DFT results

Q: What does SCAN give for KSi₂P₃ (C2/c)?
A: The cell volume per atom is 22 Å³/atom.
Experimentally, it has a volume of 22.44 Å³/atom (296 K, diffraction).

Q: What does r2SCAN+D4 give for Rh₂VSn (I4/mmm)?
A: The cell volume per atom is 15 Å³/atom.
Measurements on Rh2VSn (I4/mmm) find a volume of 15.04 Å³/atom (diffraction).

Q: What does PBE+D3 give for RbBa₂P₅O₁₅ (Pc)?
A: The cell volume per atom is 15 Å³/atom.
As measured, it has a volume of 14.94 Å³/atom (173 K, diffraction).

Task: estimate the RPBE result for BaB₆ (Pm-3m).
Answer: cell volume per atom 11 Å³/atom
When it is measured, the volume is 11.11 Å³/atom (diffraction).

Q: What does HSEsol give for β-K₃AlF₆?
A: The cell volume per atom is 15 Å³/atom.

Task: estimate the r2SCAN0 result for K₂Hg₃Sn₂S₈ (Aea2).
Answer: cell volume per atom 28 Å³/atom
In experiments on it, the volume is 27.20 Å³/atom (293 K, diffraction).

Task: estimate the r2SCAN+rVV10 result for Ba₆SbB₃S₁₂ (P2₁/c).
Answer: cell volume per atom 25 Å³/atom
Measurements on Ba6SbB3S12 (P21/c) find a volume of 25.59 Å³/atom (293 K, diffraction).

Q: What does OFR2 give for half-Heusler TiNiSn (F-43m)?
A: The cell volume per atom is 17 Å³/atom.
When TiNiSn (F-43m) is measured, the volume is 17.47 Å³/atom (diffraction).

Task: estimate the RPBE result for Tl₂O (R-3m) (remark: it relaxed far from the starting structure).
Answer: cell volume per atom 35 Å³/atom
Measurements on it find a volume of 22.51 Å³/atom (diffraction).

Q: What does SCAN give for beta-Ga₂Se₃?
A: The cell volume per atom is 25 Å³/atom.
Experimentally, it has a volume of 24.56 Å³/atom (diffraction).

Task: estimate the HSE result for jeppeite (K₂Ti₆O₁₃).
Answer: cell volume per atom 13 Å³/atom
Measurements on it find a volume of 12.73 Å³/atom (diffraction).

Q: What does HSEsol give for H-phase Ti₂CS?
A: The cell volume per atom is 12 Å³/atom.
Experimentally, it has a volume of 12.49 Å³/atom (diffraction).

Q: What does GGA-PBEsol give for B₂S₃-I?
A: The cell volume per atom is 21 Å³/atom.
Measurements on B2S3 (P21/c) find a volume of 20.04 Å³/atom (diffraction).

Q: What does PBEsol, at 300 K with vibrations, on the crystal relaxed again in that give for Ca₃Cr₂Si₃O₁₂ (Ia-3d)?
A: The cell volume per atom is 11 Å³/atom.
As measured, it has a volume of 10.79 Å³/atom (diffraction).

Q: What does HSE give for β-Na₂S₂?
A: The cell volume per atom is 22 Å³/atom.
Experimentally, Na2S2 (R-3m) has a volume of 26.23 Å³/atom (diffraction).

Q: What does LAK give for Na₂O (Fm-3m)?
A: The cell volume per atom is 14 Å³/atom.
In experiments on it, the volume is 14.25 Å³/atom (diffraction).

Q: What does rVV10 give for CsDyZnTe₃ (Cmcm)?
A: The cell volume per atom is 36 Å³/atom.
As measured, CsDyZnTe3 (Cmcm) has a volume of 35.46 Å³/atom (153 K, diffraction).

Task: estimate the LAK result for BaFe2Se3 (Pnma).
Answer: cell volume per atom 27 Å³/atom
Experimentally, it has a volume of 24.50 Å³/atom (5 K, diffraction).

Task: estimate the HSE06+D3 result for Sn₂P₂Se₆ (P2₁/c).
Answer: cell volume per atom 24 Å³/atom
In the lab, Sn2P2Se6 (P21/c) shows a volume of 25.23 Å³/atom (diffraction).

Q: What does revPBE+D3 give for zircon-type ScPO₄ (I4₁/amd)?
A: The cell volume per atom is 11 Å³/atom.
Experimentally, ScPO4 (I41/amd) has a volume of 10.50 Å³/atom (diffraction).

Q: What does vdW-DF2 give for monoclinic Sr₂CaWO₆?
A: The cell volume per atom is 15 Å³/atom.
In experiments on it, the volume is 13.84 Å³/atom (293 K, diffraction).

Q: What does rev-vdW-DF2 give for half-Heusler HoNiSb?
A: The cell volume per atom is 21 Å³/atom.
In the lab, HoNiSb (F-43m) shows a volume of 20.74 Å³/atom (diffraction).

Q: What does r2SCAN+D3 give for α-KNO3 (Pnma)?
A: The cell volume per atom is 15 Å³/atom.
Measurements on it find a volume of 15.96 Å³/atom (298 K, diffraction).

Task: estimate the r²SCAN result for cubic perovskite KCoF₃.
Answer: cell volume per atom 13 Å³/atom
Experiment gives it a volume of 13.49 Å³/atom (diffraction).